Compound & Space group & Case & Functional & Remark & Result & experimental value \\
\hline
tetragonal Zn2GeSiN4 & I-42m & neutral Si-on-Ge antisite (SiGe), 40 atoms/cell & PBEsol+D3(BJ) & - & calculated maximum bandgap in the neighbourhood of the Fermi energy 2.029 eV; calculated HOMO-LUMO energy gap ΔEHL 2.029 eV & - \\
Sn2Sb2Te5 & Cm & neutral Sb vacancy (site 2 of 2), 36-atom cell, from the pure elements & PET-OMat-S (machine-learned potential) & - & energy of formation 0.85 eV & - \\
Ga4Se4TeS & Pmm2 & - & PET-OMat-S+D3(BJ) (machine-learned potential) & - & cell volume per atom 27.5 A^3/atom & - \\
Cd3HgS2Se2 & R3m & - & PBEsol & - & minimum optical phonon frequency ω_min at the Γ point (imaginary modes negative) 23.74 cm^-1 & - \\
orthorhombic InAgTe2 & Pna21 & - & PBEsol & - & formation enthalpy -0.21 eV atom⁻¹ & InAgTe2 (I-42d): formation enthalpy -115 kJ/mol, or -0.298 eV per atom (at 298 K, by electromotive force measurements) \\
hexagonal Ru3V & P63/mmc & (0001) surface, 6.3 Å thin film & PBEsol & - & electronic density of states near the Fermi level (within about 0.2 eV) 1.297 states/eV per atom & - \\
tetragonal RhNb8 & I4/mmm & - & r2SCAN+rVV10 & - & cell volume per atom 17.3 A^3/atom & - \\
Al6PAs5 & C222 & Sn substituting for As (site 1 of 3), 1 in 10 & optB86b-vdW & - & calculated HOMO-LUMO energy gap ΔEHL 0.000 eV & - \\
Al4Hf2ZrC6 & R-3m & neutral H interstitial, 52-atom cell & r2SCAN & - & greatest distance moved by any host atom 0.141 angstrom & - \\
monoclinic Zr4Se2TeS5 & Cm & - & vdW-DF-cx & - & me* 0.55 m_e & - \\
PdPtMo & - & (110) slab, thickness ≈ 11 Å, indices referred to the ordered cell & PBEsol & - & work function 5.22 eV & - \\
rhombohedral NiSr2Ge & R3m & (11-20) surface, 6.3 Å thin film & HSEsol & doubtful: it includes the strain energy of another functional's geometry & surface energy per unit area 0.73 J/m^2 & - \\